{"formula": "Mo1 Te2", "case": "sheet, 180°-twisted bilayer, Te-on-Te stacking", "xc": "r2SCAN+rVV10", "ionisation energy [eV]": 5.08}
{"formula": "SrH2", "sg": "Fm-3m", "xc": "PBE+D3(BJ)", "atomic volume [Å³ per atom]": 16.3, "measured": "SrH2 (Pnma): volume 14.93 Å³/atom (293 K, diffraction)"}
{"formula": "C3 Hf1 Nb1 Ta1", "sg": "No. 156", "xc": "PET-OMat-S (machine-learned potential)", "atomic volume [Å³ per atom]": 11.7}
{"formula": "BaAgBi", "sg": "P63/mmc", "xc": "DFT (PBEsol)", "VRH shear modulus G [GPa]": 24.77, "VRH-averaged elastic modulus E [GPa]": 61.47, "elastic modulus C11 [GPa]": 94.09, "elastic modulus C12 [GPa]": 35.80, "elastic modulus C13 [GPa]": 20.90, "elastic modulus C33 [GPa]": 44.10}
{"formula": "Cu1 Li1 O6 Ta2", "sg": "No. 155", "case": "superlattice with 1/1 periodicity", "xc": "DFT (PBEsol)", "formation energy per atom [eV atom⁻¹]": -2.40}
{"formula": "Cr1 Mo1 N2", "sg": "No. 156", "case": "superlattice with 2/2 periodicity", "xc": "DFT-LDA", "formation energy per atom [eV atom⁻¹]": -0.87}
{"formula": "C1 Hf2 N2 Zr1", "sg": "No. 156", "xc": "PET-OMat-S (machine-learned potential)", "VRH shear modulus G [GPa]": 151.4, "VRH-averaged elastic modulus E [GPa]": 372.7, "elastic modulus C11 [GPa]": 431.9, "elastic modulus C12 [GPa]": 126.7, "elastic modulus C13 [GPa]": 139.8, "elastic modulus C33 [GPa]": 398.9}
{"formula": "S2 Se2 Sn1 Zr1", "sg": "No. 17", "case": "superlattice with 2/2 periodicity", "xc": "DFT (PBE)", "me* [m₀]": 0.59}